DFT results

SrZnSn2O6 [R3] was studied in HSE06, where its volume per atom equals 12.4 Å3/atom.
Tl2BiIBr4 [Pnma] was studied in r²SCAN+rVV10, where its volume per atom equals 32.9 Å3/atom.
Cs4Th3O8 [C2/m] was studied in r2SCAN, where its volume per atom equals 23.4 Å3/atom.
Within rev-vdW-DF2, NaAgWSe4 [I222] is found to have a volume per atom of 28.4 Å3/atom.
Within r²SCAN+rVV10, La2Ge5Si [Amm2] is found to have a volume per atom of 21.4 Å3/atom.
Cs3MgI4Br [I4/mcm] was studied in r²SCAN+rVV10, where its volume per atom equals 44.8 Å3/atom.
Within r2SCAN, MgPt [P4/mmm] is found to have a volume per atom of 15.5 Å3/atom.
CaSn2As2 [R-3m] was studied in rev-vdW-DF2, where its volume per atom equals 26.5 Å3/atom.
Cs2BaSnTe4 [I-42m] was studied in r²SCAN+rVV10, where its volume per atom equals 42.5 Å3/atom.
Within r2SCAN, Li2(BF4)F [C2/m] is found to have a volume per atom of 11.0 Å3/atom.
Within r²SCAN+rVV10, ZnNiTe [F-43m] is found to have a volume per atom of 17.4 Å3/atom.
Within PBEsol, KNaNb2O6 [R3] is found to have a volume per atom of 12.6 Å3/atom.
HgCl [I4/mmm] was studied in HSE06+D3, where its volume per atom equals 27.1 Å3/atom. Measurements on it find a volume of 27.35 Å³/atom (diffraction).
IrReAs2Te2 [P-1] was studied in r²SCAN+rVV10, where its volume per atom equals 20.2 Å3/atom.
Y3Hg5 [P-62m] was studied in r²SCAN+rVV10, where its volume per atom equals 24.5 Å3/atom.
ZnInGaTe4 [I-4] was studied in r²SCAN+rVV10, where its volume per atom equals 32.0 Å3/atom.